Calculated properties

Compound & Space group & Case & Method & Remark & Highest optical phonon frequency at Γ [1/cm] & measured \\
\hline
orthorhombic K₂TiAs₂ & Ibam & - & PET-OMAD-S (machine-learned potential) & without LO-TO splitting & 373 & - \\
antifluorite Li₂S & Fm-3m & +1.2% biaxial strain in the (110) plane & GGA-PBE & without LO-TO splitting & 372 & unstrained Li2S (Fm-3m): highest zone-centre phonon 373 cm⁻¹ (powder, Raman spectroscopy) \\
rhombohedral LiScS₂ & R-3m & -1% biaxial strain in the (0001) plane & r²SCAN & without LO-TO splitting & 379 & - \\
Sn2GeSi & P-4m2 & - & PET-MAD-S 1.6 (machine-learned potential) & without LO-TO splitting & 324 & - \\
GaAlPSb & Pmm2 & - & DFT-LDA & without LO-TO splitting & 403 & - \\
tetragonal Be₁₂Ni & I4/mmm & - & PW91 & doubtful; without LO-TO splitting & 959 & - \\
hexagonal ordered Ta₀.₅Nb₀.₅C & P-6m2 & - & r²SCAN & without LO-TO splitting & 736 & - \\
rhombohedral MoS₂ & - & +0.75% shear strain between [0001] and [11-20] & GFN1-xTB (tight binding) & doubtful: it relaxed to a cell whose proportions differ from the given one's by over 8%; without LO-TO splitting & 403 & unstrained MoS2 (P63/mmc): highest zone-centre phonon 470 cm⁻¹ (300 K, infrared reflectivity) \\
monoclinic HfSn₂GeO₈ & Cm & - & SevenNet-0 (machine-learned potential) & without LO-TO splitting & 765 & - \\
MnFeCo3Ni3 & Pmmm & - & PET-OMat-S (machine-learned potential) & without LO-TO splitting & 280 & - \\
tetragonal Ag₃In₂Sn & P4/mmm & - & DFT-LDA & without LO-TO splitting & 132 & - \\
TiO₂-II & Pbcn & +0.8% uniaxial strain along [001] & GFN1-xTB (tight binding) & without LO-TO splitting & 704 & unstrained TiO2 (P42/mnm): highest zone-centre phonon 828 cm⁻¹ (300 K, polarised Raman) \\